DFT results

ordered InP0.5Sb0.5 (No. 160) | PET-OMat-S (machine-learned potential) | atomic volume: 31.4 Å³/atom
titanium tungsten oxide TiWO5 (No. 107) | PET-OMAD-S (machine-learned potential) | atomic volume: 17.4 Å³/atom
Cu2MnPbTe4 (I-42m), at 4 GPa | DFT-PBEsol | atomic volume: 26.8 Å³/atom
intermetallic Sc4IrCuAl2 (No. 166), -0.5% biaxial strain in the (0001) plane | SevenNet-0 (machine-learned potential) | atomic volume: 18.3 Å³/atom
tin(IV) oxide (No. 180) | DFT (r2SCAN) | atomic volume: 22.7 Å³/atom; vs lab value: SnO2 (P42/mnm): volume 11.97 Å³/atom (diffraction)
Mg5S2Se2Te (I4mm) | PET-MAD-S 1.6 (machine-learned potential) | atomic volume: 20.8 Å³/atom
Si3GeSn2 (No. 44) | GFN1-xTB (tight binding) | atomic volume: 25.5 Å³/atom
intermetallic Mn3Fe3Pb2 (No. 187) | DFT (LDA) | atomic volume: 13.6 Å³/atom